How well do first-principles methods describe MgRh6P4 (P-6m2)?

### Lattice constant a
| source | value | notes |
|---|---|---|
| GGA-PBEsol | 6.991 Å | calculated |
| r²SCAN | 7.027 Å | calculated |
| lab | 7.029 Å | diffraction |

### Lattice constant c
| source | value | notes |
|---|---|---|
| GGA-PBEsol | 3.516 Å | calculated |
| r²SCAN | 3.533 Å | calculated |
| lab | 3.519 Å | X-ray diffraction |

### Volume
| source | value | notes |
|---|---|---|
| r²SCAN | 13.73 Å³/atom | calculated |
| GGA-PBE | 13.98 Å³/atom | calculated |
| r2SCAN+rVV10 | 13.63 Å³/atom | calculated |
| GGA-PBEsol | 13.53 Å³/atom | calculated |
| MACE-MPA-0 (machine-learned potential) | 14.11 Å³/atom | calculated |
| PET-MAD-S 1.6 (machine-learned potential) | 13.74 Å³/atom | calculated |
| lab | 13.69 Å³/atom | diffraction |